DFT results

crystal; symmetry; case; functional; result; experimental value
Sr2PbSe3; P-3m1, no. 164; -; DFT (r2SCAN); calculated smallest valence-to-conduction band gap at the same k-point 2.117 eV; -
ScGaIn2S6; Pm, no. 6; -; DFT (r2SCAN); calculated smallest valence-to-conduction band gap at the same k-point 1.820 eV; -
Hf2ZrTiO8; Cmm2; +1.2% biaxial strain in the (001) plane; HSEsol; "calculated smallest valence-to-conduction band gap at the same k-point 4.333 eV; strain energy Es 4.143 meV/atom; mean in-plane normal stress in the tension-positive convention 4.602 GPa"; -
YNbO4; Cmc2_1, no. 36; -; DD-r²SCANH; calculated smallest valence-to-conduction band gap at the same k-point 5.420 eV; YNbO4 (C2/c): band gap = 4.1 eV (powder, absorption edge and luminescence excitation)